{"formula": "Pd5AuIn2", "sg": "I4/mmm, No. 139", "xc": "PET-OMAD-S (machine-learned potential)", "ΔE_f [eV/atom]": -0.5}
{"formula": "Ga4BAs5", "sg": "R3m, No. 160", "xc": "r²SCAN", "lowest zone-center optical phonon frequency (negative if imaginary) [cm⁻¹]": 49.02}
{"formula": "HfPd2Al", "sg": "P4/mmm, No. 123", "xc": "LAK", "ΔE_f [eV/atom]": -0.6}
{"formula": "V2Cu3Ir3", "sg": "P-6m2, No. 187", "case": "fixed V2Ru3Ir3 cell", "xc": "HSE12s", "near-Fermi-level density of states (DOS, window half-width ≈ 0.2 eV) [states/eV per atom]": 0.403}
{"formula": "SrPdSi3", "sg": "I4mm, No. 107", "xc": "PET-OMAD-S (machine-learned potential)", "single-crystal elastic constant C44 [GPa]": 55.37, "Voigt-Reuss-Hill Poisson ratio ν_VRH": 0.294, "longitudinal wave velocity of the polycrystalline aggregate [km s⁻¹]": 5.372, "transverse elastic wave velocity in the polycrystal [km s⁻¹]": 2.901, "Θ_D (elastic) [K]": 366.7, "measured": "Debye temperature 359 K (polycrystal, calorimetric, low-temperature heat capacity)"}
{"formula": "Mo2N", "sg": "R-3m", "case": "at 4 GPa", "xc": "rSCAN", "near-Fermi-level density of states (DOS, window half-width ≈ 0.2 eV) [states/eV per atom]": 0.535, "average electron speed at the Fermi level [10⁵ m/s]": 4.132}
{"formula": "La3Ni2Au", "sg": "P4/mmm, No. 123", "xc": "BEEF-vdW", "remark": "without LO-TO splitting", "ω_max(Γ) [cm⁻¹]": 117}
{"formula": "ordered InAs0.8Sb0.2", "sg": "I-4m2, No. 119", "case": "ε_[001] = +1.6%, uniaxial", "xc": "SOGGA", "lowest zone-center optical phonon frequency (negative if imaginary) [cm⁻¹]": 33.93}
{"formula": "Zr2TiAg3Zn3In3", "sg": "Cmm2, No. 35", "xc": "HSE", "near-Fermi-level density of states (DOS, window half-width ≈ 0.4 eV) [states/eV per atom]": 0.388, "formation energy referenced to the P4mm phases of TiAgZnIn and ZrAgZnIn [meV/atom]": 2.289}
{"formula": "Li5PS", "sg": "P4/mmm", "xc": "SOGGA", "electron effective mass m* [mₑ]": 0.50}
{"formula": "Sc2TiAlO", "sg": "P4/mmm, No. 123", "xc": "HSE", "calculated E_gap [eV]": 0.0}
{"formula": "PbSe2", "sg": "I4/mcm", "xc": "TPSS", "cell volume per atom [A^3/atom]": 27}
{"formula": "cubic Ba2BiTaO6", "sg": "Fm-3m, No. 225", "xc": "r²SCAN", "ΔE_f [eV/atom]": -2.8}
{"formula": "La2Sc3In2N7", "sg": "R3m", "case": "on the lattice of Y2Sc3In2N7", "xc": "r²SCAN", "remark": "doubtful", "mean clamped-ion dielectric constant": 9.579, "static refractive index n(0) averaged over directions": 3.095}
{"formula": "V4AgAlC2", "sg": "P-6m2", "xc": "r²SCAN", "crystal density [g/cm³]": 6.185, "avg. NN distance r_NN [angstrom]": 2.198, "a-axis lattice constant [angstrom]": 2.902, "c-axis lattice parameter [angstrom]": 13.35, "average nearest-neighbor distance at the 12-coordinate Ag site [angstrom]": 2.883}
{"formula": "Ca2BiSbO6", "sg": "R3", "xc": "r²SCAN", "electron effective mass m* [mₑ]": 0.67}
{"formula": "K3Ta2BiO9", "sg": "P-3m1", "case": "+1.5% biaxial strain in the (0001) plane", "xc": "MACE-MPA-0 (machine-learned potential)", "strain energy per atom [meV/atom]": 5.110, "avg. in-plane stress (+ = tension) [GPa]": 3.861}
{"formula": "B3N2P", "sg": "C222", "xc": "PET-MAD-S 1.6 (machine-learned potential)", "remark": "without LO-TO splitting", "ω_max(Γ) [cm⁻¹]": 1121}
{"formula": "CaAgSeBr", "sg": "R-3m, No. 166", "case": "fixed CaAgSeI cell", "xc": "DD-PBE0", "calculated E_g^dir [eV]": 3.191}
{"formula": "barium carbodiimide", "sg": "R-3m, No. 166", "xc": "GGA-PBEsol", "lowest zone-center optical phonon frequency (negative if imaginary) [cm⁻¹]": 162.6}
{"formula": "Mg3CdSe4", "sg": "P-4m2", "xc": "PBE0-1/3", "calculated E_gap [eV]": 4.1}
{"formula": "TiAlO3", "sg": "R-3", "case": "-0.5% biaxial strain in the (0001) plane", "xc": "r²SCAN", "magnetization M [μB per atom]": 0.2}
{"formula": "KPbIrH6", "sg": "P3m1, No. 156", "xc": "DFT-LDA", "electron effective mass m* [mₑ]": 0.69}
{"formula": "CdHgS2", "sg": "P3m1", "case": "+1.2% biaxial strain in the (0001) plane", "xc": "GGA-PBEsol", "ε_zz (z normal to the (0001) plane) [%]": -1.126}